According to DFT (r2SCAN), Mo3Ti4 [C2/m] has a lattice constant a of 9.623 Å, a b-axis lattice constant of 4.470 Å, a lattice parameter c of 5.285 Å, a ρ_calc of 7.051 g/cm^3, an average nearest-neighbor distance ⟨d_NN⟩ of 2.688 Å and a cell angle beta (conventional cell) of 96.72 degrees.
At the N12 level, GaFe4 [I4/m] shows a magnetic moment per atom of 1.7 μB per atom.
As measured, TiAl2 (Cmmm) at ambient pressure has a volume of 16.09 Å³/atom (diffraction). At the SOGGA level, TiAl2 [I41/amd] (at 10 GPa) shows an atomic volume of 14 Å3/atom.
When C26H16S2 (P21/c) is measured, the volume is 10.67 Å³/atom (293 K, diffraction). At the r²SCAN+D3(BJ) level, C26H16S2 [P21/c] shows an atomic volume of 10 Å3/atom.
At the DFT (PBEsol) level, La4Ru4AlGa [C2] shows an E_form of -0.4 eV/atom.
According to PET-OMat-S (machine-learned potential), Ca2RhZnO6 [C2/m] (at 2.5 GPa) has an atomic volume of 12 Å3/atom.
Experimentally, unstrained Sn (Fd-3m) has a band gap of 0 eV (at an unstated temperature). According to DFT (PBEsol), tin (Sn) [Cmcm] (under biaxial strain of -1.5% in the (001) plane) has a computed bandgap energy of 0.0 eV.
At the DFT (r2SCAN) level, CdGa2Te4 [P-42m] shows a computed direct gap E_g,dir of 0.984 eV.
According to r²SCAN0, Hg2PbS3 [Cc] has an optical absorption threshold at 10 per micron of 3.064 eV, a R(589 nm) of 22.26 %, a refractive index n (λ = 589 nm) of 2.787, an extinction coefficient k at 589 nm of 0.000, a refractive index n (λ = 193 nm) of 2.387 and an extinction coefficient k at 193 nm of 1.953.
At the rVV10 level, SnNb2S6 [C2/m] shows an electronic DOS in a window of about ±0.2 eV centered on the Fermi energy of 0.479 states/eV per atom.
At the DFT (PBEsol) level, Ga2Ni3Se2 [R-3m] shows an E_form of -0.3 eV/atom.
According to HSE03, C15 Ir2U has a magnetic moment per atom of 0.6 μB per atom.
According to DFT (r2SCAN), Sr2ZnPAs [Cmc21] (at 4 GPa) has a median optical transition energy of 3.984 eV.
At the PET-MAD-S 1.6 (machine-learned potential) level, Pt5LiAg2 [I4/mmm] (-1.5% biaxial strain in the (001) plane) shows a strain energy of 4.253 meV per atom and a direction-averaged in-plane stress σ_ip (positive for tension) of -3.085 GPa.
At the DFT (PBEsol) level, SnCdPb3Te5 [R-3m] (R3m ordered phase, 14% dissimilar pairs) shows an E_form of -0.3 eV/atom.
At the DFT (r2SCAN) level, Mo6TaNb2 [C2/m] (ε_[100] = -3%, uniaxial) shows an atomic volume of 16 Å3/atom.
At the hybrid DFT (HSE06) level, Fe3Ge2 [R-3m] (↑↑ spin arrangement) shows an electronic DOS in a window of about ±0.2 eV centered on the Fermi energy of 0.293 states/eV per atom, a spin polarization P close to the Fermi level of -13.62 % and a largest atomic spin magnetic moment of 2.758 μ_B.
At the B3PW91 level, AlGa2B2As5 [Cm] shows a computed bandgap energy of 1.6 eV.
As measured, InTe (Fm-3m) has a volume of 29.22 Å³/atom (diffraction). At the DFT-LDA level, TlSe-type indium monotelluride shows an atomic volume of 29 Å3/atom.
According to DFT (PBEsol), Al6Ti [C2/m] has a lattice constant a of 9.604 Å, a b-axis lattice constant of 2.834 Å, a lattice parameter c of 8.449 Å, a ρ_calc of 3.065 g/cm^3, an average nearest-neighbor distance ⟨d_NN⟩ of 2.756 Å and a cell angle beta (conventional cell) of 98.71 degrees.
According to DFT-LDA, HgSnSe2 [I-42d] has an E_form of -0.1 eV/atom.
At the HISS level, LaNiO6Br [P312] (remark: not the ground state) shows a wavenumber of the lowest-lying optical phonon at the Brillouin zone centre (negative if imaginary) of 125.2 cm^-1.
According to DFT (r2SCAN), Ag2PtI3Br [Amm2] (remark: doubtful) has a hole effective mass (harmonic mean over directions) of 1.161 m_e.
According to TPSS, Ti2Co3Al [P4/mmm] has an electronic DOS in a window of about ±0.2 eV centered on the Fermi energy of 0.513 states/eV per atom, a spin polarization P close to the Fermi level of 73.06 % and a largest atomic spin magnetic moment of 1.051 μ_B.
According to hybrid DFT (HSE06), C4H7I2NTe2 [Cc] (ε_[001] = +1.2%, uniaxial) has a longest I–X distance (X = first-shell neighbor) of 3.598 Å and an average transverse strain of -0.114 %.
According to AM05, CuCo2Ca2 [Immm] (up-up-down spin configuration) has a magnetic moment per atom of 0.1 μB per atom.
At the PET-OMat-S (machine-learned potential) level, Ba4Sr3MgGe4 [Pm] shows an atomic volume of 35 Å3/atom.
According to DFT (PBEsol), bismuth tantalate (BiTaO4) [I41/amd] has a median optical transition energy of 6.787 eV.
According to DFT (r2SCAN), PdCo2CrN [P4/mmm] (ε_[001] = +2.4%, uniaxial) has a R(589 nm) of 52.72 %, a refractive index n (λ = 589 nm) of 2.846, an extinction coefficient k at 589 nm of 3.047, a refractive index n (λ = 193 nm) of 1.466 and an extinction coefficient k at 193 nm of 1.801.
At the DFT (r2SCAN) level, GaFeZr [P-62m] shows a lattice constant a of 6.999 Å, a lattice parameter c of 3.255 Å, a ρ_calc of 7.820 g/cm^3 and an average nearest-neighbor distance ⟨d_NN⟩ of 2.571 Å.
According to DFT (r2SCAN), MnAg2 [C2/m] has a ⟨d⟩ from the Ag site to its 12 NNs of 2.879 Å.
At the hybrid DFT (HSE06) level, MgPdLa2Sb2O2 [P-4m2] shows an electronic DOS in a window of about ±0.2 eV centered on the Fermi energy of 0.187 states/eV per atom.